Computed values

## ZnTe in F-43m, +4.5% shear strain between [001] and [110]
WC results
E(ε) − E(0): 5.183 meV atom⁻¹
tangential stress: 1.287 GPa

## TeSe2 in R-3m, +1% biaxial strain in the (0001) plane
vdW-DF-C09 results
average volume per atom: 27.9 Å3/atom

## ZnCa₄Se₅ in R3̄m
PBE0 results
calculated minimum direct band gap: 3.602 eV

## c-BP, under +4.5% shear between [001] and [110]
rSCAN results
E(ε) − E(0): 14.63 meV atom⁻¹
tangential stress: 8.946 GPa

## FeCo3 in R-3m
SevenNet-l3i5 (machine-learned potential) results
average volume per atom: 10.4 Å3/atom

## SnGaKS₄ in I4̄, under biaxial strain of -0.75% in the (001) plane
r²SCAN results
lowest optical phonon frequency at Γ (imaginary shown as negative): 70.69 cm-1
ε_∞ (isotropic average): 4.408
n_∞ (orientational average): 2.099
Δn (n_e − n_o): -0.044

## TiZrHfS₆ in P3m1
PBEsol+DMFT results
largest lasting magnetic moment of any d shell in the paramagnetic regime: 0.000 μB
largest instantaneous d-electron local moment: 1.412 μB

## FeNiPd7 in Fmm2
HSE06 results
average volume per atom: 14.4 Å3/atom

## GeSbS₃ in R3̄
optPBE-vdW results
electron effective mass m*: 0.20 m_0

## SiO₂ in P3̄m1
r2SCAN+D3(BJ) results
remark: without LO-TO splitting
top zone-centre optical mode: 864 cm-1
experimental value: SiO2 (P42/mnm): highest zone-centre phonon = 966.2 cm⁻¹ (Raman)

## WCl6 in R-3, at 2 GPa
r2SCAN+D3(BJ) results
remark: without LO-TO splitting
top zone-centre optical mode: 420 cm-1
experimental value: WCl6 (R-3) at ambient pressure: highest zone-centre phonon = 409 cm⁻¹ (powder, 295 K, FT-Raman)

## SrPd3Au2 in Cmmm
MACE-MPA-0 (machine-learned potential) results
average volume per atom: 20.3 Å3/atom

## Si₂Sb₂Te₅Se in P1
rVV10 results
compression modulus: 27 GPa

## Bi4O4TeS in Cmmm
LDA results
formation energy per atom: -1.19 eV per atom

## D022 Ni₃Ta, under biaxial strain of -3.6% in the (001) plane
LDA+SOC results
calculated band-gap energy: 0.00 eV

## Co₂TaTiSi₂ in Amm2, (010) in-plane biaxial strain of -3.6%, no out-of-plane cell relaxation
PET-OMat-S (machine-learned potential) results
lowest optical phonon frequency at Γ (imaginary shown as negative): 123.9 cm-1